DFT results

DFT-r2SCAN gives hexagonal RuCu in P-6m2, no. 187 an E_form of 0.34 eV atom⁻¹.

DFT-r2SCAN predicts that trigonal SnSi3 in P3m1, no. 156 has an E_form of 0.16 eV atom⁻¹.

PET-OMat-S (machine-learned potential) gives WMoIrAg in Pmm2 an E_form of 0.20 eV atom⁻¹.

DFT-PBE gives rhombohedral W5Nb3 in R32, no. 155 (remark: doubtful: it includes the strain energy of another functional's geometry) an E_form of 0.10 eV atom⁻¹.

AM05 predicts that TiSe2 in Pbcn (remark: doubtful: it includes the strain energy of another functional's geometry) has an E_form of -0.99 eV atom⁻¹.

DFT-PBEsol gives trigonal AlBPSb in P3m1, no. 156 an E_form of -0.05 eV atom⁻¹.

DFT-r2SCAN gives tetragonal ScYN2 in P4/nmm, no. 129 an E_form of -2.06 eV atom⁻¹.

DFT (LDA) gives D022 VAl3 in I4/mmm an E_form of -0.29 eV atom⁻¹. Measurements on VAl3 (I4/mmm) find a formation enthalpy of -111 kJ/mol (at 298 K, by calorimetry).